First-principles data

[r²SCAN-L] TaTiSi [I4/mmm, tetragonal]: electronic density of states near the Fermi level (within about 0.4 eV) = 0.610 states/eV per atom
[GW (G0W0 from PBE)] TaAu2 [P6/mmm]: calculated bandgap energy = 0.00 eV
[HSE] LaCu2Al [P63/mmc]: E_form = -0.35 eV/atom
[r²SCAN+D4] Bi₂Se₂IBr [Pm, monoclinic], uniaxial strain ∥ [001]: +2.4%: atomic volume = 34.5 A^3/atom
[GGA-PBEsol] CoMn₂Ni [P4/mmm, tetragonal], fixed CoPt₂Ni cell: electronic density of states near the Fermi level (within about 0.2 eV) = 1.502 states/eV per atom, average band velocity magnitude at E_F = 2.216 10⁵ m/s, spin polarization P close to the Fermi level = 3.82 %, largest atomic spin magnetic moment = 3.346 μB
[PET-OMAD-S (machine-learned potential)] Al₅PAsSb₃ [Imm2, orthorhombic]: atomic volume = 25.9 A^3/atom
[OFR2] La₄SnSe₃ [I4/mmm, tetragonal]: atomic volume = 29.3 A^3/atom
[r²SCAN] BaAu₂InS₄ [I222, orthorhombic]: unit-cell parameter a = 6.779 Å, lattice constant b = 7.156 Å, cell parameter along the c axis = 8.181 Å, crystal density = 6.479 g/cm3, average nearest-neighbor distance = 2.492 Å
[r²SCAN] Sr₄Au₄As₃P [Imm2, orthorhombic]: minimum optical phonon frequency ω_min at the Γ point (imaginary modes negative) = 25.41 cm^-1
[r²SCAN+D3(BJ)] SrCd₂As₂O₈ [R3̄, rhombohedral]: atomic volume = 12.6 A^3/atom
[r²SCAN] ZrAuMg4 [P6/mmm] (remark: without LO-TO splitting): highest optical phonon frequency at Γ = 325 cm^-1
[EAM (force field)] Ti3Cu4 [I4/mmm], -1% biaxial strain in the (001) plane (remark: doubtful: it relaxed to a cell whose proportions differ from the given one's by over 8%): atomic volume = 14.4 A^3/atom; vs experiment: unstrained Ti3Cu4 (I4/mmm): volume 13.86 Å³/atom (diffraction)
[AM05] Ba₃V₂O₈ [R3̄m, rhombohedral], external pressure of 12 GPa: atomic volume = 13.9 A^3/atom; vs experiment: Ba3V2O8 (R-3m) at ambient pressure: volume 15.70 Å³/atom (diffraction)
[optB88-vdW] PtNiGe₂ [Pmc2₁, orthorhombic]: electronic density of states near the Fermi level (within about 0.2 eV) = 0.330 states/eV per atom
[PBEsol+DMFT] Mg₂Rh [C2/m, monoclinic]: calculated bandgap energy = 0.00 eV
[GGA-PBEsol] Ba₃MgO₄ [Pm3̄m, cubic]: harmonic average of the effective mass of holes over crystal directions = 0.807 m_0, arithmetic mean of the Voigt and Reuss shear moduli = 42.35 GPa, VRH-averaged elastic modulus E = 108.8 GPa, maximum zone-centre phonon frequency ω_max of the modelled cell = 290.6 cm^-1, Poisson's ratio (Voigt–Reuss–Hill average) = 0.284, longitudinal acoustic velocity (polycrystalline average) = 5.034 km/s